First-principles data

With r²SCAN+rVV10, we obtain for CsKBa4O5 (P2/m) a volume of 22.8 Å³ per atom.

Calculations on orthorhombic zinc tungsten nitride Zn3WN4 (Pbca, orthorhombic) with r²SCAN yield a volume of 12.4 Å³ per atom.

With r²SCAN+rVV10, we obtain for tetragonal Ta18As5Se4 (P4/nmm, tetragonal) a volume of 18.1 Å³ per atom.

With HSE06, we obtain for rhombohedral Mn15SrTeS15 (R3m, rhombohedral) a volume of 18.7 Å³ per atom.

Calculations on monoclinic Sc4FeNiLi4O10 (C2/c, monoclinic) with r²SCAN+U yield a volume of 9.9 Å³ per atom.

Calculations on tetragonal BeSiAs2 (P-4m2, tetragonal) with HSE06 yield a volume of 18.8 Å³ per atom.

With r²SCAN, we obtain for trigonal titanium silver carbide Ti2AgC (P-3m1, trigonal) a volume of 14.2 Å³ per atom.

Calculations on cubic Hf6PtCd intermetallic (F4132, cubic) with r²SCAN yield a volume of 20.4 Å³ per atom.

With r²SCAN, we obtain for tetragonal potassium palladium aluminum arsenide K2Pd5AlAs2 (I4/mmm, tetragonal) a volume of 20.0 Å³ per atom.

Calculations on La2SnO2Cl (P4/nmm) with r²SCAN+rVV10 yield a volume of 21.2 Å³ per atom.

With rev-vdW-DF2, we obtain for rhombohedral lutetium magnesium rhodium telluride Lu2Mg2Rh3Te8 (R-3m, rhombohedral) a volume of 25.7 Å³ per atom.

With r²SCAN, we obtain for LaScGe (Pnma) a volume of 25.9 Å³ per atom.

With optB86b-vdW, we obtain for beta-GaS (P63/mmc) a volume of 21.9 Å³ per atom. As measured, GaS (P63/mmc) has a volume of 21.57 Å³/atom (diffraction).

With r²SCAN, we obtain for hexagonal tantalum rhenium nitride Ta4ReN3 (P-6m2, hexagonal) a volume of 12.2 Å³ per atom.

Calculations on LaHfTaW2MoS10 (P21/m) with r²SCAN+rVV10 yield a volume of 21.1 Å³ per atom.

Calculations on orthorhombic potassium silver sulfide KAgS (Cmcm, orthorhombic) with r²SCAN+rVV10 yield a volume of 25.7 Å³ per atom.

Calculations on schafarzikite-type ZnSb2O4 with HSE06 yield a volume of 15.8 Å³ per atom. In the lab, ZnSb2O4 (P42/mbc) shows a volume of 15.28 Å³/atom (diffraction).

With r²SCAN+rVV10, we obtain for tetragonal Zn2NbTiZr8Sb4 (I-42m, tetragonal) a volume of 20.4 Å³ per atom.

Calculations on orthorhombic SnBa3Ge3Se (Fmm2, orthorhombic) with r²SCAN yield a volume of 32.7 Å³ per atom.

Calculations on tetragonal rubidium cerium tin selenide RbCeSnSe4 (P4/nbm, tetragonal) with r²SCAN yield a volume of 32.5 Å³ per atom.

With r²SCAN, we obtain for Sn7Ge3O20 (Cmmm) a volume of 11.2 Å³ per atom.

With r²SCAN+rVV10, we obtain for CaMg2N2 (P-3m1) a volume of 13.0 Å³ per atom.

Calculations on CsScTe2 (C2/c) with r²SCAN yield a volume of 46.4 Å³ per atom.

Calculations on rhombohedral titanium oxide Ti8O13 (R-3, rhombohedral) with r²SCAN+U yield a volume of 12.1 Å³ per atom.